Calculated properties

PET-OMAD-S (machine-learned potential) gives WCo2Al3 (space group P4/mmm) a softest optical mode frequency at q = 0 (negative if unstable) of 115.2 1/cm. TASK predicts that ScIn3Se6 (space group R3) has a computed band gap of 1.52 eV. DFT-HSE06 gives PtRhB2 (space group I-4m2) (at 1.5 GPa) a computed band gap of 0.00 eV. DFT-r2SCAN predicts that La6SbPSe4 (space group C2/m) has an average Sb-site bond length (6 nearest neighbors) of 3.161 Å. DFT-HSE06 gives manganese telluride (space group I-4m2) a computed band gap of 2.97 eV. Measurements on MnTe (P63/mmc) find a band gap of 1.3 eV (roughly, an indirect gap, at liquid-helium temperature, on a bulk sample). vdW-DF-cx predicts that ZrNb (space group P4/nmm) has a near-Fermi-level density of states (DOS, window half-width ≈ 0.2 eV) of 1.441 states/eV per atom and an average v_F of 3.900 10⁵ m/s. MS2 gives LaCo2BGe (space group I4mm) a near-Fermi-level density of states (DOS, window half-width ≈ 0.2 eV) of 0.516 states/eV per atom. DFT-HSE06 gives monoclinic BaBiO3 (space group C2/m) a softest optical mode frequency at q = 0 (negative if unstable) of 54.77 1/cm. RPA@r²SCAN gives CrVO4-type indium phosphate a ΔE_f of -2.18 eV/atom. DFT-HSE06 gives SnGe2Si6C (space group Cm) a directionally averaged hole effective mass (harmonic mean) of 0.207 m_e and a formation energy referenced to the Cm phases of Ge3Si6C and Sn3Si6C of -34.43 meV atom⁻¹. DFT-HSE06 gives Ge2N2O (space group Cmc21) (+1% uniaxial strain along [010]) a computed band gap of 4.43 eV. AM05 gives Mg3Se2Te (space group Imm2) an effective mass of electrons of 0.18 m_e. DFT (LDA) gives Sn2Ge2SeS2Te (space group Pm) a directionally averaged hole effective mass (harmonic mean) of 0.574 m_e. PET-OMat-S (machine-learned potential) predicts that Hg3Mg2Zn2Se7 (space group P1) has a transverse acoustic velocity v_T in polycrystalline form of 1.754 km/s and a Debye temperature Θ_D from the average sound velocity of 194.1 K. PET-OMat-S+D3(BJ) (machine-learned potential) gives molybdenum dinitride (space group P6_3/mmc) (at a pressure of 10 GPa) an average lattice thermal conductivity at 300 K of 180.4 W/m-K, an in-plane (⊥ c) lattice thermal conductivity at 300 K of 184.0 W/m-K, a c-axis κ_lat at 300 K of 173.2 W/m-K and an orientation-averaged phonon thermal conductivity at 300 K for isotopically pure material of 292.9 W/m-K. DFT-r2SCAN gives MnCo2Sn (space group Fm-3m) (biaxially strained by -3% in the (001) plane) a calculated density of 9.425 g/cm3, a mean nearest-neighbor separation of 2.557 Å, a shortest Mn–neighbor distance in the first coordination shell of 2.557 Å, a distance from Mn to its farthest first-shell neighbor of 2.557 Å and a lattice strain Δd/d_0 of the (001) planes of 3.576 %. rigid-ion Morse (force field) predicts that MgZn2O3 (space group I-4m2) (-1.5% biaxial strain in the (110) plane) has a V/N of 11.7 Å³ per atom. DFT-HSE06 gives Zr8ZnCdGa2 (space group P422) a longitudinal acoustic velocity (polycrystalline average) of 4.893 km/s, a transverse acoustic velocity v_T in polycrystalline form of 2.579 km/s and a Debye temperature Θ_D from the average sound velocity of 311.9 K. DFT (LDA) gives InGa5Al2As8 (space group R3m) (remark: doubtful: it includes the strain energy of another functional's geometry) a ΔE_f of -0.32 eV/atom. PET-OMat-S (machine-learned potential) gives Li2Ni3Si (space group R-3m) a softest optical mode frequency at q = 0 (negative if unstable) of 106.2 1/cm. DFT-PBEsol predicts that Cd2AgGaTe4 (space group I-42m) (lattice fixed to that of Mg2AgGaTe4) (remark: without LO-TO splitting) has a highest Γ-point phonon frequency of 199 1/cm. DFT-r2SCAN gives CuAu-ordered GaAlAs2 (space group P-4m2) (at 2 GPa) a softest optical mode frequency at q = 0 (negative if unstable) of 89.35 1/cm, an average lattice thermal conductivity at 300 K of 47.88 W/m-K, an in-plane (⊥ c) lattice thermal conductivity at 300 K of 49.57 W/m-K and an orientation-averaged phonon thermal conductivity at 300 K for isotopically pure material of 48.74 W/m-K. When Al0.5Ga0.5As (alloy, F-43m) at ambient pressure is measured, the thermal conductivity is 11 W/(m K) (alloy). DFT-HSE06 gives CsCl2 (space group C2/m) a V/N of 42.8 Å³ per atom. DFT-r2SCAN predicts that 1T-platinum disulfide (biaxially strained by -3% in the (10-10) plane) has a computed band gap of 0.66 eV. In experiments on unstrained PtS2 (P-3m1), the band gap is 0.95 eV.